First-principles data

When Cs$_2$KIrH$_6$ in Fm-3m is calculated with LMBJ (remark: doubtful), the hole mass (harmonic mean over directions) is 8.617 m_e. When Sn5Si3 in Amm2 is calculated with MACE-MPA-0 (machine-learned potential), the volume is 29.2 Å³ per atom. We ran GGA-PBEsol on Ti$_3$FeRh$_2$ in P4/mmm and found that its shear modulus (Hill average) is 66.47 GPa, its Young's modulus (Hill average) is 180.3 GPa, its elastic constant C11 is 336.2 GPa, its elastic constant C12 is 120.5 GPa, its elastic constant C13 is 174.8 GPa and its elastic constant C33 is 269.3 GPa. When Y2Si3 in Fdd2 is calculated with GGA-PBEsol, the density of states within about 0.2 eV of the Fermi level is 0.396 states/eV per atom, the shear modulus (Hill average) is 50.98 GPa, the Young's modulus (Hill average) is 130.4 GPa, the Poisson's ratio (Hill average) is 0.279, the longitudinal speed of sound in a polycrystal is 5.998 km/s and the transverse speed of sound in a polycrystal is 3.323 km/s. We ran r²SCAN on MoCu in Pmmn and found that its density is 9.551 g/cm³, its mean distance to the nearest neighbour is 2.563 Å, its lattice constant a is 3.167 Å, its lattice constant b is 3.172 Å, its lattice constant c is 5.520 Å and its mean distance from the Mo site to its 12 nearest neighbours is 2.762 Å. We ran HSE on CaGaIn$_5$ in P4/mmm and found that its density of states within about 0.2 eV of the Fermi level is 0.361 states/eV per atom. When PbSe$_2$ in I4/mcm (+1.5% equibiaxial strain in (001)) is calculated with GGA-PBEsol, the theoretical band gap is 0.00 eV. When LuCuSe$_2$ in C2/m is calculated with r²SCAN, the bulk modulus is 59 GPa. When YbNi$_4$Zn in F-43m is calculated with MACE-MPA-0 (machine-learned potential), the formation energy is -0.32 eV per atom. When Cd7ZnSe8 in P3m1 is calculated with GGA-PBEsol, the bulk modulus is 53 GPa. We ran rVV10 on AuS$_2$Cl in C222$_1$ and found that its lowest optical phonon at the zone centre (negative if imaginary) is 45.90 cm⁻¹. When Ge-IV is calculated with r²SCAN, the density is 5.706 g/cm³, the mean distance to the nearest neighbour is 2.428 Å, the lattice constant a is 6.967 Å and the mean distance from Ge to its 4 nearest neighbours is 2.489 Å. Experiment gives it a density of 5846 kg/m³ (δ, cubic, metastable, decompressed from high pressure) and a = 6.932 Å. When ordered Nb$_{0.5}$Ta$_{0.5}$Mo$_2$ in Cmmm is calculated with r²SCAN (remark: without LO-TO splitting), the highest zone-center phonon frequency is 275 cm⁻¹. We ran GGA-PBEsol on Cu2Al2S3Te in C2 (+2.25% biaxial strain in the (100) plane) (remark: without LO-TO splitting) and found that its highest zone-center phonon frequency is 411 cm⁻¹. We ran HSE on KLiBeTe$_2$ in P3m1 and found that its volume is 27.0 Å³ per atom. We ran r²SCAN on Sc$_2$RhAu in P4/mmm (remark: without LO-TO splitting) and found that its highest zone-center phonon frequency is 280 cm⁻¹. We ran HSE on SrIn$_5$ in P6/mmm and found that its lowest optical phonon at the zone centre (negative if imaginary) is 39.31 cm⁻¹. When MgCoO$_2$ in P4/mmm is calculated with GGA-PBEsol (remark: not the ground state), the volume is 9.0 Å³ per atom. We ran PET-MAD-S 1.6 (machine-learned potential) on NbSiAs in P4/nmm and found that its formation energy is -0.64 eV per atom. When TiSiO4 in Cmmm is calculated with BLYP, the theoretical band gap is 1.08 eV. When Nb$_2$TaMo in Fm-3m is calculated with SevenNet-0 (machine-learned potential), the shear modulus (Hill average) is 15.49 GPa, the Young's modulus (Hill average) is 45.32 GPa, the elastic constant C11 is 239.8 GPa, the elastic constant C12 is 184.4 GPa, the elastic constant C44 is 10.27 GPa and the Poisson's ratio (Hill average) is 0.463. When Cs2ZrBr5I in I4mm (+1.6% biaxial strain in the (100) plane) is calculated with SevenNet-l3i5 (machine-learned potential), the volume is 41.7 Å³ per atom. When ordered FrLiHgTe$_{0.5}$Se$_{1.5}$ in C2 is calculated with vdW-DF-cx, the theoretical band gap is 0.69 eV. We ran r²SCAN on ordered Ti$_{0.5}$Zr$_{0.5}$B in Amm2 and found that its density is 5.496 g/cm³, its mean distance to the nearest neighbour is 2.139 Å, its lattice constant a is 3.150 Å, its lattice constant b is 3.421 Å, its lattice constant c is 9.014 Å and its mean distance from the Zr site to its 7 nearest neighbours is 2.527 Å.